First-principles data

* wurtzite SiGe (P63mc), (11-20) surface, 9.9 Å film, hydrogen-capped: PET-OMAD-S (machine-learned potential) E_surf with the bulk solid and H2 molecules as reference states 0.229 J/m²
* titanium(IV) selenide, Sc_Ti center in a sheet, 14.3% Sc substitution: DFT-r2SCAN density of states N(E) averaged over approximately EF ± 0.4 eV 0.182 states/eV per atom
* Pt2InAs (100) surface (Pmn2_1, #31), 7.4-Å-thick slab: DFT-PBEsol work function φ 4.6 eV
* FeCoB2 (100) surface (Pmn2_1, #31), 7.5-Å-thick slab: DFT-PBE net spin moment 0.3 μB/atom
* Hf2N2ClBr (R3m, #160), ultrathin sheet, thickness of 2 layers: r2SCAN+rVV10 (remark: doubtful) conduction band minimum below the vacuum level 4.2 eV
* WMoSe2Te2 (Pmn2_1, #31), ultrathin sheet, layer count 1: DFT (LDA) (remark: doubtful) work function φ 4.7 eV
* Ni2TlSe2 (I4/mmm, #139): r2SCAN+rVV10 density of states N(E) averaged over approximately EF ± 0.2 eV 0.912 states/eV per atom
* Fe3Co2Pt (110) surface (P4/mmm, #123), 7.8-Å-thick slab: DFT (LDA) work function φ 4.8 eV
* hexagonal moly disilicide, vanadium incorporated on the molybdenum sublattice, 16.7% V substitution: LDA (VWN) (remark: doubtful) net spin magnetic moment per cell 0.207 μ_B, highest spin moment of any atom 0.097 μ_B
* RuNiSi2 (100) surface (P2_1, #4), 13.7-Å-thick slab: DFT-PBEsol surface energy 2.8 J/m²
* B2 CoFe (Pm-3m): LDA (VWN) net spin moment 2.2 μB/atom [measured: saturation moment per atom 2.42 μB (magnetization)]
* indium gallium zinc oxide (R3m, #160), neutral Ga_In center, 28 atoms per supercell, pure elements as reference: DFT-PBEsol defect formation energy -0.3 eV
* Ti2GeSi3 (001) surface (P2/c, #13), 6.4-Å-thick slab: PET-OMat-S (machine-learned potential) surface energy 1.6 J/m²
* WGeSi (110) surface (I4mm, #107), 7.0-Å-thick slab: revPBE density of states N(E) averaged over approximately EF ± 0.2 eV 0.641 states/eV per atom
* Bi2O2ClBr (P2_1/m, #11), ultrathin sheet, thickness of 2 layers: PBE+D3(BJ) conduction band minimum below the vacuum level 4.8 eV
* 2H-tantalum(IV) sulfide (P6_3/mmc, #194): PBE+D3(BJ) unit cell dimension a 3.301 Å, lattice parameter c 12.03 Å, ρ 7.171 g/cm^3, mean nearest-neighbor separation 2.467 Å, average spacing between neighboring layers 6.015 Å [measured: a = 3.316, c = 12.07 Å, density 6.86 g/cm³ (hexagonal)]